Calculated properties

Task: estimate the HISS result for Ge3Sn3Se2Te4 (C2/m, #12).
Answer: calculated bandgap 0.40 eV

Task: estimate the RS-DDH result for Ag4Au2TaNbS8 (P-4m2, #115).
Answer: calculated bandgap 2.62 eV

Task: estimate the r²SCAN result for Rb2NiBr5 (I4mm, #107) (using the Cs2NiBr5 cell parameters).
Answer: calculated bandgap 0.59 eV

Task: estimate the HSE06+D3(BJ) result for AuPSeS (P1, #1).
Answer: calculated bandgap 0.47 eV

Task: estimate the HSE result for ScZrTi2As2 (I4mm, #107).
Answer: calculated bandgap 0.00 eV

Task: estimate the GGA-PBEsol result for AgInTe2 (C2/m, #12).
Answer: calculated bandgap 0.00 eV
Experiment gives AgInTe2 (I-42d) a band gap of 1.04 eV.

Q: What does HSE give for MgMoN2 (P63/mmc, #194) (+0.8% equibiaxial strain in (11-20))?
A: The calculated bandgap is 1.29 eV.

Q: What does HSE give for RuAl7 (Cmmm)?
A: The calculated bandgap is 0.00 eV.

Q: What does GW (G0W0@r2SCAN) give for CaMnSi2O6 (R-3, #148)?
A: The calculated bandgap is 3.95 eV.

Task: estimate the r2SCAN0 result for BaY2S2Se2 (Cccm) (on the lattice of BaIn2S2Se2).
Answer: calculated bandgap 3.76 eV

Q: What does r2SCANh give for YSc2GaN4 (Cmmm, #65) (-2.4% equibiaxial strain in (001))?
A: The calculated bandgap is 1.35 eV.

Task: estimate the WC result for In3P2Sb (I-4m2, #119).
Answer: calculated bandgap 0.00 eV

Q: What does HSE give for AlPbP (R3m, #160)?
A: The calculated bandgap is 0.00 eV.

Task: estimate the DD-RSH-CAM result for 3R-WS2 (uniaxial strain ∥ [1-100]: +2.4%, transverse dimensions constant).
Answer: calculated bandgap 1.44 eV
In experiments on unstrained WS2 (3R, R3m), the optical gap is 2.07 eV.

Task: estimate the r²SCAN result for SrMg2Ti2O7 (Imm2, #44) (pressure: 12 GPa).
Answer: calculated bandgap 2.46 eV

Task: estimate the HISS+SOC result for Hf3TaO (Pm-3m, #221).
Answer: calculated bandgap 0.00 eV

Task: estimate the HSE result for KLiO (Cmce).
Answer: calculated bandgap 4.12 eV

Task: estimate the GGA-PBEsol result for AuAgCl6 (R-3, #148) (-0.5% equibiaxial strain in (0001)).
Answer: calculated bandgap 0.33 eV

Q: What does HSE give for Ta2V3Mn (R-3m)?
A: The calculated bandgap is 0.00 eV.

Q: What does mTASK give for HfTiSnO6 (P312, #149)?
A: The calculated bandgap is 3.32 eV.

Task: estimate the HSE result for TlLaSTe (R3m) (on the lattice of KLaSTe).
Answer: calculated bandgap 2.12 eV

Q: What does HSE give for MgTiF6 (C2/m)?
A: The calculated bandgap is 6.89 eV.

Q: What does HSE give for WB2 (R-3m, #166)?
A: The calculated bandgap is 0.00 eV.
In the lab, WB2 (P63/mmc) shows a band gap of 0 eV (metallic, no gap).

Q: What does PBEsol+SOC give for AlCo3Ge2 (P6/mmm, #191) (using the SnCo3Ge2 cell parameters)?
A: The calculated bandgap is 0.00 eV.